crystal	symmetry	case	theory	remark	result	measured
tetragonal SnSi2Ge3	#119	biaxially strained by +1.5% in the (001) plane, cell otherwise fixed	PBE	without LO-TO splitting	top zone-centre optical mode 359 cm-1	-
orthorhombic ordered Hf0.25Ti0.75O2	#71	[010] axis strained uniaxially by +0.75%	GFN1-xTB (tight binding)	doubtful	electron effective mass m* 1.97 m₀	-
Na4SnO4	P-1	-	PBE	doubtful	hole eff. mass (directional harmonic avg.) 7.569 m₀	-
monoclinic ordered W0.625Mo0.375	#3	applied [001]–[010] shear of +2.25%	EAM (force field)	-	strain energy per atom 3.548 meV/atom; shear stress component 3.194 GPa	-
tetragonal Gd-Pd-Ga compound Gd2PdGa10	#139	-	PBE+U	-	calculated k-mesh bandgap (can be wider than the actual bandgap, values under 0.1 eV given as 0) 0.00 eV	-
cubic ordered ZnSe0.25S0.75	#215	-	PBEsol+D3(BJ)	-	bulk modulus 81 GPa	-
W2Mo2S7Se	Pm	-1.5% biaxial strain in the (001) plane	PBE+D3(BJ)	-	lattice parameter a 5.407 Å; b 3.122 Å; c 12.36 Å; calculated density 6.941 g/cm3; nearest-neighbor distance averaged over all atoms 2.403 Å; shortest Se–X distance (X in the first shell) 2.510 Å	-
tetragonal ordered Sn0.5Ge0.5As	#122	-	PBEsol	-	volume 24.0 Å³/atom	-
zinc blende magnesium telluride	-	-	PBEsol+D3(BJ)	without LO-TO splitting	top zone-centre optical mode 259 cm-1	MgTe (phase not stated): zone-centre TO phonon 235 cm⁻¹ (300 K, Raman spectroscopy)
rhombohedral ordered InP0.25As0.75	#160	biaxially strained by +4.5% in the (0001) plane	PBEsol	-	strain along the (0001) plane normal -2.568 %	-
rhombohedral ordered Sn0.5Ge0.5Se	#166	biaxially strained by +1.2% in the (0001) plane	LDA	-	strain energy per atom 2.116 meV/atom; average in-plane normal stress (+ tensile, − compressive) 1.195 GPa	-
tetragonal zirconium(IV) oxide	-	uniaxial strain ∥ [110]: +3.6%, transverse dimensions constant	PBEsol	without LO-TO splitting	top zone-centre optical mode 621 cm-1	unstrained ZrO2 (tetragonal, P42/nmc): highest zone-centre phonon 648 cm⁻¹ (powder, Raman spectroscopy)
GaN (gallium mononitride)	-	-	PBE	-	volume 12.2 Å³/atom	volume 11.52 Å³/atom (diffraction)
rhombohedral RbLuF4 (rubidium lutetium fluoride)	#166	-	r²SCAN	doubtful: it includes the strain energy of another functional's geometry	ΔHf -3.89 eV/atom	-
NaCl-type thulium monoantimonide	-	-	PET-OMat-S (machine-learned potential)	without LO-TO splitting	top zone-centre optical mode 130 cm-1	-
tetragonal CuSn5O6 (copper tin oxide)	#99	biaxially strained by -1.2% in the (001) plane	rev-vdW-DF2	-	volume 16.9 Å³/atom	-